Calculated properties

Task: estimate the PBEsol result for AlGaNP (#156).
Answer: lattice parameter a 3.480 Å, length of lattice vector c 11.61 Å, theoretical density 3.864 g cm⁻³ and mean nearest-neighbor separation 2.044 Å

Task: estimate the r2SCAN result for a nanosheet of TiHfS2Se2 (+0.5% uniaxial strain along the shortest lattice vector).
Answer: lattice parameter a 3.628 Å, b lattice parameter 6.229 Å, mean nearest-neighbor separation 2.504 Å, height difference Δz between the highest and lowest atoms 2.975 Å, minimum first-shell distance around S 2.451 Å and distance from sulfur to the furthest atom in its first coordination sphere 2.511 Å

Q: What does LDA give for ordered AlAs0.5P0.5 (#115) (uniaxial [001] strain of -3%)?
A: The lattice parameter a is 3.954 Å, the length of lattice vector c is 5.365 Å, the theoretical density is 3.165 g cm⁻³, the mean nearest-neighbor separation is 2.376 Å, the minimum first-shell distance around P is 2.362 Å and the distance from phosphorus to the furthest atom in its first coordination sphere is 2.362 Å.

Q: What does PBE+D3(BJ) give for WMo3S8 (Pmm2) (+1% biaxial strain in the (010) plane)?
A: The lattice parameter a is 3.183 Å, the b lattice parameter is 12.04 Å, the length of lattice vector c is 5.512 Å, the theoretical density is 5.723 g cm⁻³, the mean nearest-neighbor separation is 2.407 Å and the minimum first-shell distance around W is 2.405 Å.

Q: What does PBEsol give for a nanosheet of GeS2?
A: The lattice parameter a is 3.461 Å, the mean nearest-neighbor separation is 2.242 Å, the height difference Δz between the highest and lowest atoms is 2.852 Å, the minimum first-shell distance around S is 2.242 Å and the distance from sulfur to the furthest atom in its first coordination sphere is 2.242 Å.

Task: estimate the rev-vdW-DF2 result for InAuH4 (#65).
Answer: lattice parameter a 5.618 Å, b lattice parameter 6.999 Å, length of lattice vector c 3.911 Å, theoretical density 6.822 g cm⁻³ and mean nearest-neighbor separation 1.695 Å

Q: What does PBE give for Al5Ag2Co (#164)?
A: The lattice parameter a is 2.866 Å, the length of lattice vector c is 17.63 Å, the theoretical density is 5.422 g cm⁻³, the mean nearest-neighbor separation is 2.699 Å, the minimum first-shell distance around Al is 2.442 Å and the distance from aluminum to the furthest atom in its first coordination sphere is 2.889 Å.

Task: estimate the PBEsol result for Fe2As (#129) (FM).
Answer: lattice parameter a 3.573 Å, length of lattice vector c 5.773 Å, theoretical density 8.407 g cm⁻³ and mean nearest-neighbor separation 2.362 Å
In experiments on Fe2As (Cu2Sb type, P4/nmm), a = 3.634, c = 5.985 Å.

Q: What does PBEsol give for NaBS2 (#14) (under biaxial strain of +0.75% in the (001) plane)?
A: The lattice parameter a is 7.286 Å, the b lattice parameter is 5.499 Å, the length of lattice vector c is 10.75 Å, the theoretical density is 1.622 g cm⁻³, the mean nearest-neighbor separation is 2.043 Å and the minimum first-shell distance around B is 1.785 Å.

Q: What does PBE give for Cr4VP3 (#140)?
A: The lattice parameter a is 8.895 Å and the length of lattice vector c is 4.684 Å.

Q: What does PBEsol give for Rb2SiF6 (Fm-3m) (-1% uniaxial strain along [111])?
A: The lattice parameter a is 8.395 Å, the theoretical density is 3.514 g cm⁻³, the mean nearest-neighbor separation is 1.987 Å, the minimum first-shell distance around Rb is 2.981 Å, the distance from rubidium to the furthest atom in its first coordination sphere is 3.006 Å and the strain averaged over the two transverse directions is 0.293 %.
In the lab, unstrained Rb2SiF6 (Fm-3m) shows a = 8.44 Å (powder, Debye-Scherrer X-ray diffraction) and a density of 3.3383 g/cm³ (293 K).

Task: estimate the PBE+D3(BJ) result for Hf3Ta2S2Se8 (Cm) (-1% biaxial strain in the (010) plane).
Answer: lattice parameter a 21.83 Å, b lattice parameter 3.579 Å, length of lattice vector c 8.631 Å, theoretical density 8.040 g cm⁻³, mean nearest-neighbor separation 2.575 Å and minimum first-shell distance around Hf 2.493 Å

Q: What does r2SCAN give for Th3Si2 (#127)?
A: The lattice parameter a is 7.855 Å, the length of lattice vector c is 4.169 Å, the theoretical density is 9.713 g cm⁻³, the mean nearest-neighbor separation is 2.874 Å, the minimum first-shell distance around Th is 3.102 Å and the distance from thorium to the furthest atom in its first coordination sphere is 3.557 Å.
Experimentally, it has a = 7.835, c = 4.154 Å (diffraction) and a density of 9.8 g/cm³ (X-ray).

Q: What does PBE give for TiZrBa2O6 (#25) (under biaxial strain of -1.5% in the (001) plane)?
A: The lattice parameter a is 4.085 Å, the b lattice parameter is 8.074 Å, the length of lattice vector c is 4.292 Å, the theoretical density is 5.979 g cm⁻³, the mean nearest-neighbor separation is 2.141 Å and the minimum first-shell distance around O is 1.813 Å.

Q: What does PBEsol give for PbZrBa2O6 (#123) (under biaxial strain of +1.2% in the (001) plane)?
A: The lattice parameter a is 4.283 Å, the length of lattice vector c is 8.366 Å, the theoretical density is 7.241 g cm⁻³, the mean nearest-neighbor separation is 2.280 Å, the minimum first-shell distance around Pb is 2.139 Å and the distance from lead to the furthest atom in its first coordination sphere is 2.141 Å.

Q: What does PBE give for Te2SeO9 (P-3m1) (at 16 GPa) (remark: doubtful)?
A: The lattice parameter a is 5.176 Å, the length of lattice vector c is 6.339 Å, the mean nearest-neighbor separation is 1.801 Å, the minimum first-shell distance around Se is 1.759 Å and the distance from selenium to the furthest atom in its first coordination sphere is 1.759 Å.